At the DFT-PBEsol level, CuHf$_{5}$Sn$_{3}$ [P6$_{3}$/mcm] shows a V/N of 19.9 Å³/atom.
At the PET-MAD-S 1.6 (machine-learned potential) level, HfCrFe2 [P4/mmm] (-1.2% uniaxial strain along [001]) shows a V/N of 12.9 Å³/atom.
At the DFT-PBEsol level, ordered Ga$_{0.5}$Al$_{0.5}$As$_{0.5}$Sb$_{0.5}$ [P3m1] (+1% uniaxial strain parallel to [1-100]) shows a V/N of 25.9 Å³/atom.
According to PET-OMAD-S (machine-learned potential), VNbCO [R3m] has an elastic modulus C$_{44}$ of 56.32 GPa, a Poisson's ratio (Voigt–Reuss–Hill average) of 0.351, an isotropic aggregate V$_{P}$ of 6.753 km s⁻¹, a v$_{t}$ (polycrystal) of 3.236 km s⁻¹ and a Debye temperature from elastic constants of 501.9 K.
At the DFT (LDA) level, Co$_{2}$Si$_{2}$Zr [I4/mmm] shows a near-Fermi-level density of states (DOS, window half-width ≈ 0.2 eV) of 0.519 states/eV per atom.
At the DFT-r2SCAN level, CdTe (cadmium telluride) [P6$_{2}$22] shows a V/N of 31.5 Å³/atom. Measurements on CdTe (F-43m) find a volume of 34.01 Å³/atom (diffraction).
According to SCAN, Ba$_{2}$MnNiO$_{6}$ [P4/mmm] has a magnetic moment per atom of 0.52 μ_B/atom.
According to DFT-PBE, Ga$_{2}$O$_{3}$ (gallium oxide) [R3m] has a calculated electronic band gap of 1.69 eV. Measurements on Ga2O3 (β, monoclinic) find a band gap of 4.8 eV (approximate).